Computed values

1. TiSiC2 [P6_3mc]: PET-OMat-S (machine-learned potential) formation energy from the elements -0.08 eV per atom
2. Ge2BiSbTe5 [P1], P1 order with 33% unlike pairs: LDA (remark: doubtful: it includes the strain energy of another functional's geometry) formation energy from the elements -0.08 eV per atom
3. palladium diselenide [P6_3/mmc]: rev-vdW-DF2 formation energy from the elements -0.05 eV per atom
4. CdHgI4 [P-4m2]: MACE-MPA-0+D3(BJ) (machine-learned potential) formation energy from the elements -0.74 eV per atom
5. TiTaO4 [I41md]: PBEsol (remark: doubtful: it includes the strain energy of another functional's geometry) formation energy from the elements -2.91 eV per atom
6. La2MnTi3O10 [I-4m2]: PBEsol formation energy from the elements -3.12 eV per atom
7. Mg2HgZn3Te6 [P3m1]: PBEsol formation energy from the elements -0.47 eV per atom
8. Ir4Mn3Al [Im-3m]: r2SCAN formation energy from the elements -0.58 eV per atom
9. NaMnZrO4 [Imma]: PBE+U formation energy from the elements -2.77 eV per atom
10. Ta2NbPS10 [Pmm2]: r2SCAN (remark: doubtful: it includes the strain energy of another functional's geometry) formation energy from the elements -0.46 eV per atom
11. zinc thiogallate [Cccm]: PET-OMat-S (machine-learned potential) formation energy from the elements -0.43 eV per atom
12. Li2Ta2P3Cl3 [Amm2]: WC formation energy from the elements -0.76 eV per atom
13. yttrium orthoaluminate [Imma]: LDA (remark: doubtful: it includes the strain energy of another functional's geometry) formation energy from the elements -3.73 eV per atom; vs measured: YAlO3 (perovskite, Pnma): formation enthalpy = -1813.4 kJ/mol (298 K)
14. MgCd2HgS4 [Cm]: PBEsol formation energy from the elements -0.70 eV per atom
15. AuPb2Sn2 [Ccc2]: PBEsol formation energy from the elements -0.07 eV per atom
16. Au4C3 [R-3m]: PW91 (remark: doubtful: it includes the strain energy of another functional's geometry) formation energy from the elements 1.63 eV per atom
17. Cr3Si-type Nb3Si: PBE (remark: doubtful: it includes the strain energy of another functional's geometry) formation energy from the elements -0.37 eV per atom
18. ordered In0.5Ga0.5P [P4/mmm]: LAK (remark: doubtful: it includes the strain energy of another functional's geometry) formation energy from the elements 0.34 eV per atom
19. antimony tetroxide [P4_2/mnm]: PBEsol formation energy from the elements -1.24 eV per atom; vs measured: Sb2O4 (phase not stated): formation enthalpy = -907.5 kJ/mol (298 K)
20. V2TiC3 [P-3m1]: WC (remark: doubtful: it includes the strain energy of another functional's geometry) formation energy from the elements -0.71 eV per atom
21. Hf4C3Si [P63/mmc]: PBE+rVV10L (remark: doubtful: it includes the strain energy of another functional's geometry) formation energy from the elements -0.96 eV per atom
22. Ga4Se3S [P3m1]: TPSS (remark: doubtful: it includes the strain energy of another functional's geometry) formation energy from the elements -0.60 eV per atom
23. FePt [P-6m2]: MACE-MPA-0 (machine-learned potential) formation energy from the elements -0.13 eV per atom; vs measured: FePt (P4/mmm): formation enthalpy = -45.9 kJ/mol (give or take 0.02)
24. Mo2Re2ZnAl [Cm]: PBE (remark: doubtful: it includes the strain energy of another functional's geometry) formation energy from the elements -0.03 eV per atom